First-principles data

1. CaBiBr2 in R-3m: r2SCAN+rVV10 mean atomic volume 34.5 Å3/atom
2. LuPt2Si2 in Fmmm: r2SCAN mean atomic volume 16.9 Å3/atom; vs measured: LuPt2Si2 (I4/mmm): volume 16.67 Å³/atom (diffraction)
3. SrAg2Sn2 in I4/mmm: r2SCAN mean atomic volume 25.7 Å3/atom; vs measured: volume 25.58 Å³/atom (diffraction)
4. Lu2YFe3Al3 in R-3m: r2SCAN mean atomic volume 17.7 Å3/atom
5. U2N2Te in I4/mmm: r2SCAN+rVV10 mean atomic volume 19.1 Å3/atom; vs measured: volume 19.73 Å³/atom (diffraction)
6. RbFe2S3 in Cmcm: r2SCAN mean atomic volume 24.2 Å3/atom; vs measured: volume 23.52 Å³/atom (diffraction)
7. Cs2ScRe(CN)6 in Fm-3m: r2SCAN mean atomic volume 19.5 Å3/atom
8. NaMn3O6 in C2/m: PBE mean atomic volume 12.2 Å3/atom
9. copper silver selenide (AgCuSe) in Cmcm: r2SCAN mean atomic volume 20.9 Å3/atom; vs measured: AgCuSe (Pmmn): volume 17.57 Å³/atom (diffraction)
10. GaZr5O8 in P-4m2: PBE mean atomic volume 12.7 Å3/atom
11. rubidium molybdate (Rb2MoO4) in P-421c: r2SCAN mean atomic volume 26.4 Å3/atom; vs measured: Rb2MoO4 (C2/m): volume 20.24 Å³/atom (diffraction)
12. GdMn4Al8 in I4/mmm: r2SCAN mean atomic volume 15.7 Å3/atom